First-principles data

According to r2SCAN+D3(BJ), BiNbO$_4$ (Pbcn) (remark: without LO-TO splitting) has a highest optical phonon frequency at Γ of 770 1/cm. Measurements on BiNbO4 (Pnna) find a highest zone-centre phonon of 894 cm⁻¹ (powder, Raman scattering at room temperature). At the EAM (force field) level, W4Ni3 (P6/mmm) (remark: without LO-TO splitting) shows a highest optical phonon frequency at Γ of 369 1/cm. At the HSE06 hybrid DFT level, RuTi$_3$ (Immm) (remark: without LO-TO splitting) shows a highest optical phonon frequency at Γ of 288 1/cm. At the MACE-MPA-0 (machine-learned potential) level, CaCu$_4$Zn$_2$ (I4/mmm) (remark: without LO-TO splitting) shows a highest optical phonon frequency at Γ of 234 1/cm. At the r2SCAN meta-GGA level, Al$_2$CuNi (P-6m2) (remark: without LO-TO splitting) shows a highest optical phonon frequency at Γ of 351 1/cm. At the SevenNet-0 (machine-learned potential) level, WAl (Fd-3m) (remark: without LO-TO splitting) shows a highest optical phonon frequency at Γ of 264 1/cm. At the r2SCAN meta-GGA level, Ga$_2$MgS$_4$ (P-42m) (remark: without LO-TO splitting) shows a highest optical phonon frequency at Γ of 358 1/cm. According to r2SCAN meta-GGA, SZn (R3m) (on the lattice of ZnSe) (remark: without LO-TO splitting) has a highest optical phonon frequency at Γ of 280 1/cm. When unstrained SZn (F-43m) is measured, the highest zone-centre phonon is 277 cm⁻¹ (Raman scattering at room temperature). According to r2SCAN meta-GGA, YRh2NiB (P4/mmm) (+1% uniaxial strain along [100]) (remark: without LO-TO splitting) has a highest optical phonon frequency at Γ of 530 1/cm. According to DFT (PBEsol), Al$_2$MoN$_4$V (P3m1) (remark: without LO-TO splitting) has a highest optical phonon frequency at Γ of 736 1/cm. At the DFT-LDA level, CuAl (Pm-3m) (+0.8% biaxial strain in the (001) plane) (remark: doubtful: the k-mesh, or the interpolation on it, may be too coarse; without LO-TO splitting) shows a highest optical phonon frequency at Γ of 266 1/cm. At the PET-OMat-S (machine-learned potential) level, CoGeTi (P-62m) (+3.6% biaxial strain in the (0001) plane) (remark: without LO-TO splitting) shows a highest optical phonon frequency at Γ of 285 1/cm. At the DFT (PBEsol) level, Al$_5$N$_4$Sb (R3m) (remark: without LO-TO splitting) shows a highest optical phonon frequency at Γ of 807 1/cm. According to SevenNet-0 (machine-learned potential), Al$_4$GaN$_5$ (Immm) (remark: without LO-TO splitting) has a highest optical phonon frequency at Γ of 785 1/cm. At the HSE06 hybrid DFT level, hcp Ru (+2% uniaxial strain along [1-100]) (remark: without LO-TO splitting) shows a highest optical phonon frequency at Γ of 261 1/cm. According to r2SCAN meta-GGA, AsIRa$_2$ (R-3m) (-1% uniaxial strain along [11-20]) (remark: without LO-TO splitting) has a highest optical phonon frequency at Γ of 131 1/cm. At the SevenNet-l3i5 (machine-learned potential) level, AgAu$_2$In$_2$Sn$_3$ (P-4m2) (remark: without LO-TO splitting) shows a highest optical phonon frequency at Γ of 107 1/cm. At the PET-MAD-S 1.6 (machine-learned potential) level, In$_2$RbSe$_4$Tl (P-6m2) (remark: without LO-TO splitting) shows a highest optical phonon frequency at Γ of 212 1/cm. At the r2SCAN meta-GGA level, Cu2InGaSe3S (P1) (remark: without LO-TO splitting) shows a highest optical phonon frequency at Γ of 315 1/cm. According to DFT (PBEsol), AlAs$_3$Ga$_3$N (Pm) (+1% biaxial strain in the (001) plane) (remark: without LO-TO splitting) has a highest optical phonon frequency at Γ of 500 1/cm. At the rVV10 level, GeSb$_2$Se$_4$ (R-3m) (-2.25% uniaxial strain along [0001]) (remark: without LO-TO splitting) shows a highest optical phonon frequency at Γ of 192 1/cm. At the PET-MAD-S 1.6 (machine-learned potential) level, AsBi$_2$In$_4$P (I-4) (-0.75% biaxial strain in the (001) plane) (remark: without LO-TO splitting) shows a highest optical phonon frequency at Γ of 294 1/cm. At the DFT (PBEsol) level, CuRh$_5$ (P4/mmm) (at 12 GPa) (remark: without LO-TO splitting) shows a highest optical phonon frequency at Γ of 284 1/cm. According to PET-OMat-S (machine-learned potential), V2Rh (Fd-3m) (on the lattice of Fe2Rh) (remark: without LO-TO splitting) has a highest optical phonon frequency at Γ of 530 1/cm.